{"formula": "cubic AlHfAu₂", "sg": "Fm-3m, No. 225", "xc": "r²SCAN+D3", "volume [Å³ per atom]": 17}
{"formula": "monoclinic Pb₂KCl₅", "sg": "P2₁/c, No. 14", "xc": "r2SCAN", "remark": "it relaxed far from the starting structure", "volume [Å³ per atom]": 28, "measured": "volume = 27.44 Å³/atom (diffraction)"}
{"formula": "CdI2-type GeI2", "sg": "P-3m1", "xc": "rVV10", "volume [Å³ per atom]": 37, "measured": "GeI2 (P-6m2): volume = 32.94 Å³/atom (diffraction)"}
{"formula": "full-Heusler MnFe₂Si", "xc": "r²SCAN+D3", "volume [Å³ per atom]": 11, "measured": "volume = 10.92 Å³/atom (diffraction)"}
{"formula": "RbAuCl4", "sg": "C2/c", "xc": "PBE", "volume [Å³ per atom]": 33, "measured": "volume = 29.33 Å³/atom (diffraction)"}
{"formula": "tetragonal Pb₂RbBr₅", "sg": "I4/mcm, No. 140", "xc": "B3LYP", "volume [Å³ per atom]": 38, "measured": "volume = 32.05 Å³/atom (diffraction)"}
{"formula": "D8m V₅Si₃", "xc": "vdW-DF3-opt2", "volume [Å³ per atom]": 13, "measured": "volume = 13.21 Å³/atom (diffraction)"}
{"formula": "zircon-type VYbO₄", "xc": "HSEsol", "volume [Å³ per atom]": 13, "measured": "volume = 12.87 Å³/atom (diffraction)"}
{"formula": "lacunar spinel V₄AlS₈", "sg": "F-43m, No. 216", "xc": "LDA", "volume [Å³ per atom]": 16}
{"formula": "rock-salt NaBr", "sg": "Fm-3m, No. 225", "xc": "PBE", "volume [Å³ per atom]": 27, "measured": "volume = 26.64 Å³/atom (diffraction)"}
{"formula": "ZrIrSn", "sg": "P-62c", "xc": "PBE", "volume [Å³ per atom]": 19, "measured": "ZrIrSn (P-62m): volume = 18.88 Å³/atom (diffraction)"}
{"formula": "hexagonal Ga₃Pr₃Ge₂O₁₀S₃", "sg": "P-62c, No. 190", "xc": "revPBE+D3", "volume [Å³ per atom]": 16}
{"formula": "Tl2Hg3S4", "sg": "C2/c", "xc": "RPBE", "remark": "it relaxed far from the starting structure", "volume [Å³ per atom]": 40, "measured": "volume = 25.07 Å³/atom (293 K, diffraction)"}
{"formula": "orthorhombic TiOBr", "sg": "Pmmn, No. 59", "xc": "HSEsol", "volume [Å³ per atom]": 19, "measured": "volume = 18.77 Å³/atom (diffraction)"}
{"formula": "fcc Cs", "xc": "vdW-DF-cx", "volume [Å³ per atom]": 111, "measured": "Cs (Im-3m): volume = 111.66 Å³/atom (78 K, diffraction)"}
{"formula": "Heusler GaHfNi₂", "xc": "r²SCAN+D4", "volume [Å³ per atom]": 14, "measured": "volume = 13.81 Å³/atom (diffraction)"}
{"formula": "fcc Ca", "xc": "r²SCAN0", "volume [Å³ per atom]": 44, "measured": "volume = 43.34 Å³/atom (diffraction)"}
{"formula": "hexagonal CdMg₃", "sg": "P6₃/mmc, No. 194", "xc": "r²SCAN0", "volume [Å³ per atom]": 21}
{"formula": "KYbW2O8", "sg": "C2/c", "xc": "r²SCAN+D4", "volume [Å³ per atom]": 13}
{"formula": "yellow-phase PbCsI₃", "xc": "HSE06", "volume [Å³ per atom]": 47, "measured": "volume = 44.51 Å³/atom (295 K, diffraction)"}
{"formula": "rock-salt ZrN", "sg": "Fm-3m", "xc": "revTPSS", "volume [Å³ per atom]": 12, "measured": "volume = 11.99 Å³/atom (diffraction)"}
{"formula": "fluorite CdF₂", "sg": "Fm-3m, No. 225", "xc": "MS2", "volume [Å³ per atom]": 13, "measured": "volume = 13.03 Å³/atom (diffraction)"}
{"formula": "Sc5Pb3", "sg": "P63/mcm", "xc": "RPBE", "volume [Å³ per atom]": 25, "measured": "volume = 23.90 Å³/atom (diffraction)"}
{"formula": "NaCl-type ThC", "xc": "r²SCAN-L", "volume [Å³ per atom]": 19}
{"formula": "monoclinic KB₃O₅", "sg": "P2₁/c, No. 14", "xc": "LAK", "volume [Å³ per atom]": 12}
{"formula": "MAX-phase AlTi₂N", "xc": "HSE06+D3", "volume [Å³ per atom]": 12}
{"formula": "orthorhombic MoBr₃", "sg": "Pmmn, No. 59", "xc": "r²SCANh", "volume [Å³ per atom]": 32, "measured": "volume = 28.53 Å³/atom (diffraction)"}
{"formula": "β-pyrochlore Os₂KO₆", "xc": "r²SCAN0", "volume [Å³ per atom]": 14, "measured": "volume = 14.25 Å³/atom (diffraction)"}
{"formula": "AlB2-type HfB₂", "xc": "SCAN", "volume [Å³ per atom]": 10, "measured": "volume = 9.90 Å³/atom (diffraction)"}
{"formula": "NaCl-type RbBr", "xc": "rev-vdW-DF2", "volume [Å³ per atom]": 41, "measured": "volume = 40.65 Å³/atom (diffraction)"}
{"formula": "aragonite-type SrCO₃", "xc": "PBEsol", "volume [Å³ per atom]": 13, "measured": "volume = 12.95 Å³/atom (diffraction)"}
{"formula": "zinc-blende BP", "sg": "F-43m, No. 216", "xc": "PET-OMATPES (a learned potential that was trained on r²SCAN), at its own relaxed structure and not DFT's", "volume [Å³ per atom]": 12, "measured": "volume = 11.77 Å³/atom (diffraction)"}